Task: estimate the HSE12 result for a neutral Al-on-W antisite defect in WRu4Al3 [#139] (32-atom cell).
Answer: density of states within about 0.4 eV of the Fermi energy 0.285 states/eV per atom

Q: What does r2SCAN+D3(BJ) give for a neutral Te-on-Se antisite (site 4 of 4) in Pt3TeSSe4 [P3m1] (36-atom cell, from the pure elements)?
A: The formation enthalpy is 0.04 eV.

Task: estimate the PBEsol result for a Ga-for-Co substitution in Fe7Co [#47] (1 in 4).
Answer: substitution energy -0.33 eV

Task: estimate the PET-OMat-S (machine-learned potential) result for an As-for-S substitution in CdHg3STe3 [#38] (1 in 4).
Answer: substitution energy 0.85 eV

Task: estimate the HSE06 result for HfVO4 (010) [#13] (15.3 Å film).
Answer: valence band maximum below the vacuum level 7.04 eV

Q: What does BEEF-vdW give for SrIrCuO5 [#15]?
A: The density of states within about 0.4 eV of the Fermi energy is 0.691 states/eV per atom, the spin polarization near E_F is 4.56 % and the maximum site-projected spin moment is 0.393 μB.

Q: What does r²SCAN give for a W-for-Nb substitution in TiNbSi4 [#12] (25% W)?
A: The cell parameter a is 13.82 Å, the b is 3.515 Å, the unit-cell edge length c is 7.150 Å, the average distance from the dopant site to its 10 nearest neighbors is 2.672 Å and the relative change in volume per atom is -0.702 %.

Task: estimate the r²SCAN result for a Li-for-Mg substitution in MgLa2SiO6 [#87] (1 in 4).
Answer: cell parameter a 5.371 Å, unit-cell edge length c 7.623 Å, average distance from the dopant site to its 6 nearest neighbors 2.049 Å and relative change in volume per atom -0.255 %

Q: What does PET-OMAD-S (machine-learned potential) give for Zr4IrGa [I422]?
A: The E_form is -0.54 eV/atom.

Q: What does PBEsol+DMFT give for CuMoO4-III (010) (4.8 Å film) (remark: not the ground state)?
A: The largest lasting magnetic moment of any d shell in the paramagnetic regime is 0.852 μB and the max. d-shell μ_inst is 0.946 μB.

Q: What does HISS give for MgNiO3 (0001) [#148] (4.5 Å film)?
A: The valence band maximum below the vacuum level is 6.32 eV.

Task: estimate the PBEsol result for MoPtPd (110) [#44] (11.2 Å film).
Answer: density of states within about 0.2 eV of the Fermi energy 0.871 states/eV per atom

Experimentally, undoped CaMoO4 (tetragonal scheelite, I41/a) has a band gap of 3.79 eV (powder, UV-vis diffuse reflectance).
Q: What does r2SCANh give for a Te-for-Ca substitution in powellite (CaMoO4) (1 in 8)?
A: The calculated largest energy gap near the Fermi level is 1.973 eV, the calculated HOMO-LUMO gap is 1.318 eV, the net magnetic moment of the simulation cell (spin only) is 2 μB and the maximum site-projected spin moment is 0.507 μB.

Q: What does TPSS give for a Ba-for-K substitution in K2ScRuO6 [#225] (1 in 8)?
A: The density of states within about 0.4 eV of the Fermi energy is 0.451 states/eV per atom.

Q: What does r2SCAN+D3(BJ)-ATM give for a Ge-for-As substitution (site 1 of 3) in Ga7BAs4Sb4 [#38] (12.5% Ge)?
A: The calculated largest energy gap near the Fermi level is 0.355 eV and the calculated HOMO-LUMO gap is 0.000 eV.

Q: What does PBEsol give for a sheet of CaOBr [C2/m] (3 layers)?
A: The calculated lowest direct band-gap energy E_dir is 3.027 eV.

Q: What does BLYP give for NaAg3ZrSe4 [#215]?
A: The hole eff. mass (directional harmonic avg.) is 0.740 m0, the G_H is 10.76 GPa, the modulus of elasticity (Hill average) is 28.00 GPa, the C11 is 41.90 GPa, the C12 is 14.36 GPa and the C44 is 9.11 GPa.

Q: What does r²SCAN give for the (110) surface of Rb2Ni3S4 [Fmmm] (10.0 Å film)?
A: The mean nearest-neighbour (NN) spacing is 2.407 Å, the geometric slab thickness excluding atomic radii is 8.372 Å and the smallest interatomic separation is 2.058 Å.

Q: What does r²SCAN give for CaRu2As2 (100) [#139] (6.2 Å film)?
A: The WF is 4.16 eV.

Q: What does MS-PBEl give for BaSn2Ge [#121]?
A: The density of states within about 0.4 eV of the Fermi energy is 0.485 states/eV per atom.

Q: What does mBEEF give for a neutral Sb-on-Au antisite defect (8-fold site) in Ca4Au3Sb [#139] (32-atom cell, from the pure elements) (remark: doubtful: it includes the strain energy of another functional's geometry)?
A: The formation enthalpy is -0.37 eV.

Q: What does HSE06 give for a (001)-oriented film of TiPt4 (about 14 Å thick (on the ordered crystal's own axes))?
A: The density of states within about 0.2 eV of the Fermi energy is 0.519 states/eV per atom.

Task: estimate the SevenNet-0 (machine-learned potential) result for neutral O in an interstitial position in Zn6SSe5 [#25] (24-atom cell, from the pure elements).
Answer: formation enthalpy -0.08 eV

Task: estimate the PET-OMat-S (machine-learned potential) result for the (11-20) surface of InBiSe2 [R3m] (8.4 Å film).
Answer: γ_surf 0.23 J m⁻²

Q: What does r²SCAN give for Au substituting for Cu in RuCo5Cu2 [P-6m2] (25% Au)?
A: The cell parameter a is 2.568 Å, the unit-cell edge length c is 16.67 Å, the average distance from the dopant site to its 12 nearest neighbors is 2.721 Å and the relative change in volume per atom is 4.108 %.

Task: estimate the HISS result for a Pt-for-Au substitution in SrCaAuSi3 [#69] (1 in 4).
Answer: density of states within about 0.4 eV of the Fermi energy 0.180 states/eV per atom

Q: What does r2SCAN+rVV10 give for Ti2Co (100) [#140] (5.8 Å film)?
A: The density of states within about 0.2 eV of the Fermi energy is 1.516 states/eV per atom.

Task: estimate the PBEsol+DMFT result for a neutral Cl vacancy defect (site 2 of 3) in CaMnCl6 [#5] (32-atom cell).
Answer: largest lasting magnetic moment of any d shell in the paramagnetic regime 4.049 μB and max. d-shell μ_inst 4.147 μB

Task: estimate the r²SCAN result for ScAsO4 [P21/c].
Answer: density ρ 4.883 g/cc, mean nearest-neighbour (NN) spacing 1.859 Å, cell parameter a 5.442 Å, b 4.577 Å, unit-cell edge length c 5.336 Å and angle between the a and c axes of the conventional cell 109.8 degrees

Task: estimate the HSEsol result for In2GaP2As (100) [#119] (6.1 Å film).
Answer: calculated lowest direct band-gap energy E_dir 1.350 eV

Q: What does PBEsol give for Mn2V2Cr3Ru [#47] (remark: doubtful)?
A: The E_form is -0.06 eV/atom.

Task: estimate the HSE06 result for HfTiMoCo [#216].
Answer: calculated bandgap 0.00 eV